Computed values

Ca2AuBi (Fm-3m), (110) surface, 5.3 Å film; r²SCAN; ionization energy 3.3 eV
TiTaMn (I4mm, #107); PET-OMat-S (machine-learned potential); formation energy -0.2 eV/atom
ScCuO2, (11-20) surface slab, about 10 Å thick, with yttrium in place of the outermost scandium; HSEsol; calculated smallest direct gap 3.028 eV
MgHfPd2 (P63/mmc), neutral Pd-on-Mg antisite, 32-atom cell, from the pure elements; OFR2 (remark: doubtful: it includes the strain energy of another functional's geometry); formation energy 0.2 eV
β-tridymite SiO2 (P63/mmc); SevenNet-l3i5+D3(BJ) (machine-learned potential); volume 17 Å³/atom; vs measured: volume = 15.23 Å³/atom (diffraction)
HfZrGe2As2 (P4mm, #99); BLYP; density of states within about 0.4 eV of the Fermi level 0.338 states/eV per atom
Li4Si2TeSe4S (Cm, #8); GGA-PBEsol; longitudinal speed of sound in a polycrystal 3.731 km/s; transverse speed of sound in a polycrystal 1.908 km/s; elastic Debye temperature 223.6 K
(010)-oriented In3Ga2PAs4 surface (Cm, #8), 4.2 Å thick; GGA-PBEsol; ionization energy 5.2 eV